The (0001) surface plane of BiLaO3 in #148 (9.9 Å thick film) was studied in DFT-PBEsol, where its surface energy σ equals 1.02 J m-2.

Within DFT-r2SCAN, the (110) surface plane of MoZrO4 in #141 (8.8 Å thick film) is found to have a net magnetization of 0.33 μB/atom.

Within DFT-HSE06, the (11-20) surface plane of ordered Rb0.8K0.2H in #166 (8.3 Å thick film) is found to have a surface energy σ of 0.26 J m-2.

InMgCa in #62 was studied in r2SCAN+SOC, where its V/N equals 27.5 Å³ per atom.

Within DFT-r2SCAN, Sc2Co3Ga in R-3m is found to have an electronic DOS in a window of about ±0.4 eV centered on the Fermi energy of 1.202 states/eV per atom.

The (101) surface of TiTa2Ru5Al2 in P4/mmm (12.1 Å film) was studied in DFT-r2SCAN, where its theoretical energy band gap equals 0.00 eV.

LuRb3F6 in #12 was studied in DFT-PBEsol (remark: doubtful), where its direction-averaged hole mass mh (harmonic mean) equals 8.636 m_e.

Neutral antisite nickel on the platinum sublattice in a sheet of NiPt3O8 (supercell of 36 atoms) was studied in DFT-r2SCAN, where its CBM depth below vacuum equals 6.60 eV.

Within r2SCAN+SOC, the (110) surface plane of Rh5ScMg4 in #123 (4.4 Å thick film) is found to have a workfunction of 3.90 eV.

Within HSE03, a neutral calcium-site vacancy in NiCaSb2 in #129 (supercell of 32 atoms) is found to have an electronic DOS in a window of about ±0.4 eV centered on the Fermi energy of 0.453 states/eV per atom.

Substitutional cobalt on the nickel site in SnNi2Pu2 in #127 (25% Co substitution) was studied in DFT-r2SCAN (remark: not the ground state; doubtful), where its electronic DOS in a window of about ±0.4 eV centered on the Fermi energy equals 1.355 states/eV per atom, its spin polarisation near the Fermi level equals 64.36 %, its cell spin magnetic moment equals 19.36 μ_B and its maximum site-projected spin moment equals 5.054 μ_B.

Within DFT-PBEsol, substitutional copper on the magnesium site in Pd6TaMg in #123 (1 of 4 replaced) is found to have an electronic DOS in a window of about ±0.4 eV centered on the Fermi energy of 0.579 states/eV per atom.

W2Cu2O7 in #2 was studied in DFT-r2SCAN, where its theoretical energy band gap equals 0.82 eV.

Within DFT-r2SCAN, AgPdMgSr in #160 is found to have an electronic DOS in a window of about ±0.4 eV centered on the Fermi energy of 0.363 states/eV per atom.

Cd2Si in #225 was studied in MS-PBEl, where its electronic DOS in a window of about ±0.4 eV centered on the Fermi energy equals 0.234 states/eV per atom.

Within r2SCAN+rVV10, the (001) surface plane of GaKSe2 in #15 (5.4 Å thick film) is found to have a theoretical energy band gap of 2.97 eV.

Substitutional aluminum on the tin site in Sn2ScLa9 in #123 (1 of 4 replaced) was studied in r2SCAN+SOC, where its energy of substitution equals 1.25 eV.

Within HSE12+SOC, the (110) surface plane of ZnIr2Zr in #225 (8.9 Å thick film) is found to have a workfunction of 4.38 eV.

Substitutional gold on the titanium site in orthorhombic perovskite TiBaO3 (1 of 6 replaced) was studied in DFT-PBEsol, where its theoretical largest eigenvalue gap in the neighborhood of the Fermi level equals 0.400 eV and its theoretical E_gap (HOMO-LUMO) equals 0.000 eV. Experimentally, TiBaO3 (P4mm) has a band gap of 3.2 eV (undoped).

The (100) surface plane of InTi3 in #139 (6.0 Å thick film) was studied in DFT-PBEsol, where its workfunction equals 3.97 eV.

NbC in Amm2 was studied in DFT-r2SCAN, where its V/N equals 11.6 Å³ per atom. Experimentally, NbC (Fm-3m) has a volume of 11.16 Å³/atom (diffraction).

Be2Nb3 in P4/mbm was studied in DFT-HSE06, where its electronic DOS in a window of about ±0.4 eV centered on the Fermi energy equals 0.762 states/eV per atom.

A neutral Ta vacancy in TaWS4 in R3m (24-atom cell) was studied in r2SCAN+rVV10, where its electronic DOS in a window of about ±0.4 eV centered on the Fermi energy equals 0.281 states/eV per atom.

Within r2SCAN+rVV10, Pt substituting for Ir in ZrIrCoZn in F-43m (1 in 8) (remark: doubtful: the cells may be in different spin or electronic states, so their differences needn't come from the stated change) is found to have an electronic DOS in a window of about ±0.4 eV centered on the Fermi energy of 0.484 states/eV per atom and a cell spin magnetic moment of 3.224 μ_B.

Within vdW-DF-cx, Zr2HfSc in #123 is found to have an electronic DOS in a window of about ±0.4 eV centered on the Fermi energy of 1.452 states/eV per atom.

Within DFT (LDA), Ru4GeSi3 in P4/mmm is found to have an electronic DOS in a window of about ±0.4 eV centered on the Fermi energy of 0.174 states/eV per atom.

Cu substituting for Zn in ZnInGeAs3 in Cm (1 in 6) was studied in optPBE-vdW, where its electronic DOS in a window of about ±0.4 eV centered on the Fermi energy equals 0.154 states/eV per atom.

Within DFT-r2SCAN, the (11-20) surface plane of CuNb2CS2 in #156 (6.6 Å thick film) is found to have a workfunction of 4.51 eV.

Within DFT-r2SCAN, MnNiZn6 in P4/mmm is found to have a net magnetization of 0.40 μB/atom.

ordered Hg0.75Zn0.25Se in #121 was studied in r2SCAN+SOC (remark: doubtful: it includes the strain energy of another functional's geometry), where its enthalpy of formation equals -0.42 eV atom⁻¹.

Within DFT-r2SCAN, As substituting for Te in MgCd2HgTe4 in I-4 (1 in 16) is found to have a lattice parameter along the a axis of 6.524 angstrom, a lattice constant c of 12.95 angstrom, a mean dopant–neighbour distance over the 4 closest atoms of 2.592 angstrom and a relative change in volume per atom of -1.473 %.

Within DFT-PBEsol, the (10-10) surface plane of Ga6Cu3La2 in #189 (19.7 Å thick film) is found to have an electronic DOS in a window of about ±0.2 eV centered on the Fermi energy of 0.599 states/eV per atom.